crystal  symmetry  case  method  remark  result  experiment
ZrSnPtS6  Cm  sheet, 1 layer  HSE03  -  calculated lowest direct band-gap energy E_dir 2.186 eV; hole effective mass (harmonic mean over directions) 0.446 m_e  -
monoclinic Mn₂Ag₂AlS₆  C2/m, monoclinic  (110) face, 9.7 Å film  DFT (r2SCAN)  -  ionisation energy 5.66 eV  -
orthorhombic perovskite strontium tin oxide  Pnma, orthorhombic  K_Sr defect, 1 in 8  hybrid DFT (HSE06)  -  calculated max. energy gap near EF 3.443 eV; calculated energy gap between occupied and unoccupied states 0.000 eV  undoped SrSnO3 (Pnma): optical gap 4.1 eV (roughly, an indirect gap, at an unstated temperature)
YScIn2N4  P21/m  -  DFT (r2SCAN)  -  heat of formation -0.97 eV/atom  -
Ag2MnCr2S6  C2/m  -  LDA+U  -  largest atomic spin magnetic moment 3.625 Bohr magnetons  -
orthorhombic lithium triniobate  Cmcm, orthorhombic  Pt_Li defect, 1 in 4  PET-OMat-S (machine-learned potential)  -  energy of substitution 4.48 eV  -
orthorhombic Nd₂Cu₂Cd  Cmmm, orthorhombic  -  DFT (LDA)  -  total magnetic moment per atom 1.48 μB per atom  -
monoclinic Pd₂Hf₃Si₄  C2/m, monoclinic  -  DFT (r2SCAN)  -  D(E) averaged from about 0.4 eV below to about 0.4 eV above EF 0.346 states/eV per atom  -
trigonal NiAu₂Sb₆  P-31m, trigonal  -  DFT (r2SCAN)  -  heat of formation -0.03 eV/atom  -
orthorhombic Ni₆TiSi₃Ge  Amm2, orthorhombic  -  MACE-MPA-0 (machine-learned potential)  -  mean atomic volume 12.3 Å³/atom  -
hexagonal TiIrGe  P-6m2, hexagonal  -  DFT-PBEsol  -  elastic constant C13 80.89 GPa; elastic constant C33 363.9 GPa; elastic constant C44 63.05 GPa; Poisson's ratio (Voigt–Reuss–Hill average) 0.324; polycrystalline P-wave velocity 5.258 km/s; vt (polycrystal) 2.681 km/s  -
tetragonal Ca₆As₃O₂  I4/mmm, tetragonal  Caᵢ⁰ defect, 33-atom cell  DFT (r2SCAN)  -  D(E) averaged from about 0.4 eV below to about 0.4 eV above EF 0.371 states/eV per atom  -
monoclinic ScCuSnS₃  P2₁/m, monoclinic  Snᵢ⁰ defect, 36-atom cell  DFT (r2SCAN)  -  maximum host-atom displacement 4.318 Å  -
CaSn2S3  I4/mmm  (110) surface, 5.7 Å film  optPBE-vdW  -  CBM depth below vacuum 2.70 eV  -
tetragonal V₇Co  I4/mmm, tetragonal  -  MACE-MPA-0 (machine-learned potential)  -  mean atomic volume 13.0 Å³/atom  -
orthorhombic LiRuO₃  Pnma, orthorhombic  (100) face, 10.3 Å film  PBEsol+DMFT  -  calculated band gap 0.00 eV  -
tetragonal BaNiRuGe₂  I-4m2, tetragonal  Fe_Ru defect, 1 in 5  DFT (r2SCAN)  -  energy of substitution 1.22 eV  -
monoclinic Zr₄Zn₂In₅  P2/m, monoclinic  -  r2SCAN+SOC  -  heat of formation -0.40 eV/atom  -
zincblende manganese monotelluride  -  -  DFT (r2SCAN)  -  calculated band gap 0.70 eV  MnTe (zincblende, F-43m): band gap 3.2 eV (film, s-p bandgap, MBE epilayer, optical reflectance)
PdAu14In  Amm2  neutral Au vacancy (site 1 of 7), 32-atom cell, from the pure elements  SevenNet-0 (machine-learned potential)  -  formation enthalpy 0.19 eV  -
MgZn3S2Te2  P3m1  neutral Mg vacancy (next to 1 S and 3 Te), 48-atom cell  DFT (r2SCAN)  doubtful  net μ_spin per cell 0.221 Bohr magnetons; largest atomic spin magnetic moment 0.043 Bohr magnetons  -
AcZnPO  P4/nmm  S substituting for P, 1 in 8  hybrid DFT (HSE06)  doubtful  energy of substitution -0.05 eV  -
cubic MgYScAl  F-43m, cubic  (110) face, 7.5 Å film  DFT (LDA)  -  D(E) averaged from about 0.2 eV below to about 0.2 eV above EF 0.915 states/eV per atom  -
Ta2Nb4VN7  P-6m2  Hf substituting for Ta, 16.7% Hf  r2SCAN+D3(BJ)  doubtful  net μ_spin per cell 0.200 Bohr magnetons; largest atomic spin magnetic moment 0.024 Bohr magnetons  -